DFT (PBEsol) run on α-quartz silicon dioxide (P3221, No. 154) (remark: without LO-TO splitting) finished: top optical phonon = 1140 cm⁻¹ [experiment: highest zone-centre phonon = 1157 cm⁻¹ (1.5 K, infrared reflectivity fit)]
DFT (PBEsol) run on Ge6SiO8 (F-43m) finished: mean electron mass = 0.56 electron masses
DFT (r2SCAN) run on Tl2At3 (I41/amd, No. 141) finished: shear modulus (Hill average) = 5.98 GPa, Young's modulus (Hill average) = 16.20 GPa, elastic constant C11 = 33.54 GPa, elastic constant C12 = 16.26 GPa, elastic constant C13 = 9.34 GPa, elastic constant C33 = 31.89 GPa
DFT (PBEsol) run on Au2KCs3P2 (Pm, No. 6) finished: hole mass (harmonic mean over directions) = 1.378 m_e, shear modulus (Hill average) = 7.03 GPa, Young's modulus (Hill average) = 18.88 GPa, Poisson's ratio (Hill average) = 0.343, longitudinal speed of sound in a polycrystal = 2.255 km/s, transverse speed of sound in a polycrystal = 1.102 km/s
DFT (PBEsol) run on AuKCsP (Ama2, No. 40) finished: elastic Debye temperature = 117.9 K
RPA@r²SCAN run on PSe2S3F (P1, No. 1) (remark: doubtful: it includes the strain energy of another functional's geometry) finished: energy of formation = -0.40 eV per atom
r²SCAN+SOC run on PbAg2SrGe (Imm2, No. 44) finished: density of states within about 0.2 eV of the Fermi level = 0.299 states/eV per atom
hybrid DFT (HSE06) run on TaRbF3 (Pm-3m, No. 221), -2.25% biaxial strain in the (001) plane finished: computed band gap = 0.00 eV
DFT-LDA run on Ru2IrCuAl2 (F222) (remark: doubtful: it includes the strain energy of another functional's geometry) finished: energy of formation = -0.08 eV per atom
DFT (PBEsol) run on Ni6VTiSc4 (C2/m, No. 12), at 5 GPa finished: lowest optical phonon at the zone centre (negative if imaginary) = 34.71 cm⁻¹
DFT-LDA run on Ga5Sc4Si3 (Cm, No. 8) finished: volume = 16.7 Å³ per atom
r²SCAN+D3(BJ) run on ZrS3 (P21/m) finished: shortest distance from Zr to its first shell of neighbours = 2.605 Å, longest distance from Zr to its first shell of neighbours = 2.722 Å
MS0 run on Ra2ZrSnO6 (Fm-3m) finished: energy of formation = -2.91 eV per atom
DFT (PBEsol) run on cubic BAs (F-43m), +3.6% shear strain between [110] and [001] (remark: without LO-TO splitting) finished: top optical phonon = 708 cm⁻¹ [experiment: unstrained BAs (zinc blende, F-43m): highest zone-centre phonon = 698 cm⁻¹ (single crystal, 294 K, Raman spectroscopy)]
hybrid DFT (HSE06) run on SrCaS2 (P4/mmm), +3% biaxial strain in the (001) plane, other dimensions held finished: computed band gap = 3.49 eV
DFT (r2SCAN) run on InTlBr2Cl (P1, No. 1) finished: computed band gap = 1.68 eV